Computed values

Task: estimate the BEEF-vdW result for Fe6InGaB in P-6 (spins ferromagnetic).
Answer: density of states within about 0.2 eV of the Fermi level 0.759 states/eV per atom, spin polarisation near the Fermi level -54.66 % and largest spin moment on one atom 2.477 μB

Q: What does TM give for L21 TaCo2Al?
A: The density of states within about 0.2 eV of the Fermi level is 0.230 states/eV per atom, the mean Fermi velocity is 4.407 10⁵ m/s, the spin polarisation near the Fermi level is 99.98 % and the largest spin moment on one atom is 1.058 μB.
As measured, it has an ordered moment of 0.75 μB (for Co).

Q: What does HSEsol give for the Ti-Ni-Ag compound Ti4NiAg in P4/mmm, #123 (-1% biaxial strain in the (110) plane)?
A: The density of states within about 0.2 eV of the Fermi level is 0.464 states/eV per atom, the energy relative to the unstrained cell is 1.972 meV/atom and the mean in-plane stress, positive in tension is -2.000 GPa.

Q: What does LDA give for Al2 As1 Ga2 N3 in Cm, #8 (on the lattice of Ga2Al2N3P)?
A: The density of states within about 0.2 eV of the Fermi level is 0.064 states/eV per atom.

Q: What does rev-vdW-DF2 give for Cl1 S1 V1 in C2/m, #12 (remark: doubtful: the average over energy may be far from the value at the Fermi level itself, and can even change the other way)?
A: The density of states within about 0.2 eV of the Fermi level is 0.682 states/eV per atom.

Q: What does HSE06 give for the Au-Pd compound Au3Pd in I4/mmm, #139 (on the lattice of Au3Cu)?
A: The density of states within about 0.2 eV of the Fermi level is 0.245 states/eV per atom, the shear modulus (Hill average) is 37.16 GPa, the Young's modulus (Hill average) is 104.4 GPa, the elastic constant C11 is 210.8 GPa, the elastic constant C12 is 177.1 GPa and the elastic constant C13 is 165.7 GPa.

Q: What does r²SCAN give for the La-Ag-Li compound La4Ag3Li in Pmm2, #25?
A: The density of states within about 0.2 eV of the Fermi level is 0.918 states/eV per atom.

Task: estimate the r²SCAN result for D019 WCo3 in P63/mmc, #194 (+2.4% biaxial strain in the (0001) plane, other dimensions held).
Answer: density of states within about 0.2 eV of the Fermi level 0.553 states/eV per atom, spin polarisation near the Fermi level 21.72 % and largest spin moment on one atom 0.807 μB

Task: estimate the HSEsol result for the V-Al compound V2Al in Cmcm, #63.
Answer: density of states within about 0.2 eV of the Fermi level 0.544 states/eV per atom and energy relative to the I4/mmm structure 37.53 meV/atom

Q: What does r²SCAN give for the Sc-Ni compound ScNi2 in Fd-3m, #227?
A: The density of states within about 0.2 eV of the Fermi level is 0.675 states/eV per atom.

Q: What does r²SCAN give for ordered PtSi0.25Ge0.75 in Pm, #6 (+2% biaxial strain in the (100) plane, other dimensions held)?
A: The density of states within about 0.2 eV of the Fermi level is 0.264 states/eV per atom, the energy relative to the unstrained cell is 13.29 meV/atom and the mean in-plane stress, positive in tension is 6.351 GPa.

Task: estimate the HSE06 result for Mn2Co3Ge (manganese cobalt germanide) in P-3m1, #164 (at 6 GPa) (remark: doubtful: the cell isn't fully relaxed).
Answer: density of states within about 0.2 eV of the Fermi level 0.536 states/eV per atom, spin polarisation near the Fermi level -54.33 % and largest spin moment on one atom 3.647 μB

Task: estimate the HSEsol+SOC result for Ba3C in Cmme.
Answer: density of states within about 0.2 eV of the Fermi level 1.103 states/eV per atom

Task: estimate the r2SCAN+D3(BJ) result for BiTe (bismuth monotelluride) in Fm-3m, #225 (+1.5% biaxial strain in the (001) plane).
Answer: density of states within about 0.2 eV of the Fermi level 0.777 states/eV per atom, mean Fermi velocity 11.77 10⁵ m/s, energy relative to the unstrained cell 6.383 meV/atom and mean in-plane stress, positive in tension 1.824 GPa

Task: estimate the PBEsol result for SmMnSi (samarium manganese silicide) in P4/nmm, #129.
Answer: density of states within about 0.2 eV of the Fermi level 3.431 states/eV per atom, spin polarisation near the Fermi level 69.37 % and largest spin moment on one atom 5.469 μB

Q: What does TM give for TaMoN2 (tantalum molybdenum nitride) in P-6m2, #187?
A: The density of states within about 0.2 eV of the Fermi level is 0.466 states/eV per atom and the mean Fermi velocity is 4.657 10⁵ m/s.